DFT results

crystal, symmetry, case, functional, remark, highest zone-center phonon [cm⁻¹], observed
AlW6Ge, Pm-3, -, MACE-MPA-0 (machine-learned potential), without LO-TO splitting, 326, -
NOF, P2_12_12_1, -, r2SCAN+D3(BJ), doubtful: it relaxed to a cell whose proportions differ from the given one's by over 8%; without LO-TO splitting, 2051, -
Zn2In2MgSr, P-3m1, -, HSE06, without LO-TO splitting, 175, -
NbRu2CN2, Amm2, -, PBEsol, without LO-TO splitting, 604, -
Na2S3, Fdd2, -, PBEsol, without LO-TO splitting, 459, -
V2ZnO6, Amm2, "(001) biaxial strain, ε∥ = +2%, ε⊥ = 0", PBEsol, without LO-TO splitting, 1065, "unstrained V2ZnO6 (C2/m): highest zone-centre phonon = 914 cm⁻¹ (powder, Raman)"
Pd2AgGa2, P-3m1, -, PET-OMat-S (machine-learned potential), without LO-TO splitting, 207, -
Cd2Zn4S2TeSe3, C2, on the lattice of Mg2Zn4S2TeSe3, PBEsol, without LO-TO splitting, 299, -